Formula & Space group & Case & Functional & Remark & Result & expt. \\
\hline
copper chromium oxide CuCrO$_{4}$ & No. 63 & - & r2SCAN & doubtful: this method may have relaxed the cell to another structure than the given one & average volume per atom 11.6 A^3/atom & - \\
CoIrNi2Cu2 & C2/m & on the lattice of CoIrPt2Cu2 & PBEsol & - & nearest-neighbor distance averaged over all atoms 2.565 Å; ⟨d$_{NN}$⟩ (Ni site, 12-fold coordination) 2.656 Å & - \\
hafnium zirconium tin sulfide Hf$_{2}$ZrSnS$_{8}$ & No. 1 & pressurized to 1.5 GPa & HSE06+D3(BJ) & - & computed smallest valence-to-conduction band gap at the same k-point 1.514 eV & - \\
orthorhombic BaSi$_{2}$ & - & (010) biaxial strain, ε = -1.5% & r2SCAN & - & computed smallest valence-to-conduction band gap at the same k-point 1.051 eV & BaSi2 (Pnma): smallest direct gap 1.39 eV (film, 500 nm, 295 K, direct absorption edge from photocurrent spectrum) \\
potassium manganese bromide K$_{2}$MnBr$_{4}$ & No. 139 & - & LDA & not the ground state & hole conductivity effective mass (directional harmonic mean) 0.481 m_e; highest spin magnetic moment among all atomic sites 4.278 μB & - \\
Pd$_{4}$Co$_{4}$Si$_{3}$Ge & No. 6 & - & PET-OMat-S (machine-learned potential) & - & average volume per atom 12.8 A^3/atom & - \\
yttrium tantalum oxide YTa$_{7}$O$_{19}$ & No. 188 & +1.5% biaxial (0001) strain at constant perpendicular cell length & CAM-B3LYP & - & computed smallest valence-to-conduction band gap at the same k-point 7.833 eV & - \\
intermetallic Li$_{8}$In & No. 139 & - & PBEsol & - & average volume per atom 19.0 A^3/atom & - \\